Simulation summary

Crystal & Space group & System & Functional & Remark & Result & measured \\
\hline
BaCaF$_2$Br$_2$ & R3m, rhombohedral & - & DFT-PBEsol & - & volume 25.6 Å3/atom & - \\
BiNiTiO5 & P-1 & - & DFT (r2SCAN) & - & net magnetic moment μ 0.12 μB/atom & - \\
ScGaAl$_2$N$_4$ & P$\bar{4}$2m, tetragonal & - & DFT-PBEsol & - & volume 11.6 Å3/atom & - \\
antiperovskite Mn3GaC & Pm-3m & on the lattice of Mn3AlC & DFT (r2SCAN) & - & computed bandgap energy 0.00 eV & - \\
AuInSn & F-43m & - & PET-OMat-S (machine-learned potential) & without LO-TO splitting & maximum zone-center phonon frequency (no LO-TO splitting) 104 1/cm & - \\
BaSrZrTiO$_6$ & Pmm2, orthorhombic & under biaxial strain of +3% in the (001) plane & DFT (r2SCAN) & - & computed bandgap energy 2.65 eV & - \\
gamma-Ge$_3$N$_4$ & Fd$\bar{3}$m, cubic & - & HSE06@PBE & - & computed minimum direct band gap 3.125 eV & - \\
Ba2Mn2OSe2F2 & I4/mmm & no spin & DFT-PBEsol & - & a 3.982 Å; calculated density 6.509 g/cm³; mean nearest-neighbor separation 2.371 Å & Ba2Mn2OSe2F2 (I4/mmm): a = 4.276, c = 19.592 Å (powder, 295 K, X-ray Rietveld refinement) \\
Pb$_2$AlTaO$_6$ & P4/mmm, tetragonal & under biaxial strain of -1% in the (001) plane & DFT-PBE & - & a 3.947 Å; unit cell dimension c 7.976 Å; calculated density 9.601 g/cm³; mean nearest-neighbor separation 2.103 Å; shortest Pb–X distance (X in the first shell) 2.619 Å; longest Pb bond length in the first coordination shell 3.005 Å & - \\
Na$_5$LiS$_6$ & Amm2, orthorhombic & under an applied pressure of 0.5 GPa & PET-OMat-S+D3(BJ) (machine-learned potential) & - & lowest optical phonon frequency at Γ (imaginary shown as negative) -37.10 1/cm & - \\
YRu$_3$Si$_2$ & P6/mmm, hexagonal & (10$\bar{1}$0) in-plane biaxial strain of +3%, no out-of-plane cell relaxation & DFT-PBEsol & doubtful & mean density of states in a window of roughly ±0.2 eV centred on E$_F$ 0.888 states/eV per atom & - \\
NiAg & R-3m & - & EAM (force field) & - & isotropic shear modulus μ (Hill approximation) 37.02 GPa; Young's modulus E in the Hill approximation 101.2 GPa; c$_{11}$ 189.6 GPa; c$_{12}$ 100.6 GPa; c$_{13}$ 90.76 GPa; c$_{33}$ 200.2 GPa & - \\
InNaO & P$\bar{4}$2m, tetragonal & - & DFT-PBEsol & - & volume 21.5 Å3/atom & - \\
rock-salt ZnS & - & - & DFT-PBEsol & doubtful & mean density of states in a window of roughly ±0.2 eV centred on E$_F$ 0.136 states/eV per atom & - \\
SbNb2AsO10 & Pm & - & DFT (r2SCAN) & - & E$_f$ -2.02 eV per atom & - \\
BiPTa$_2$O$_4$Te$_4$ & Cm, monoclinic & - & LAK & doubtful & orientationally averaged effective hole mass (harmonic average) 0.302 m_e & - \\
Ru$_2$Ni & C2/m, monoclinic & (001) in-plane biaxial strain of -1.5%, no out-of-plane cell relaxation & DFT-PBE & - & mean density of states in a window of roughly ±0.2 eV centred on E$_F$ 1.129 states/eV per atom & - \\
GaAlSb2 & R3m & -1% biaxial strain in the (0001) plane & PET-OMAD-S+D3(BJ) (machine-learned potential) & - & elastic strain energy 2.096 meV/atom; ⟨σ$_∥$⟩ (tension positive) -1.205 GPa & - \\
4H-GeC & P63mc & +1% biaxial strain in the (0001) plane & DFT (r2SCAN) & - & computed bandgap energy 2.40 eV & - \\
ZnIn$_6$SiN$_8$ & P3m1, trigonal & - & GFN1-xTB (tight binding) & - & lowest optical phonon frequency at Γ (imaginary shown as negative) 61.12 1/cm & - \\
In$_2$Ga$_3$AlP$_6$ & Cm, monoclinic & - & GFN1-xTB (tight binding) & - & volume 21.1 Å3/atom & - \\
CsKY$_2$Cd$_2$N$_4$ & I$\bar{4}$2m, tetragonal & under biaxial strain of +1.6% in the (001) plane & PET-MAD-S 1.6 (machine-learned potential) & - & volume 24.5 Å3/atom & - \\
MgZnO$_2$ & Pmc2$_1$, orthorhombic & uniaxial strain ∥ [100]: -2% & PET-OMat-S+D3(BJ) (machine-learned potential) & - & lowest optical phonon frequency at Γ (imaginary shown as negative) 94.43 1/cm & - \\
GaAl$_5$As$_6$ & Pmm2, orthorhombic & +2% strain along [010], no Poisson relaxation & DFT (LDA) & - & orientationally averaged effective hole mass (harmonic average) 0.191 m_e & - \\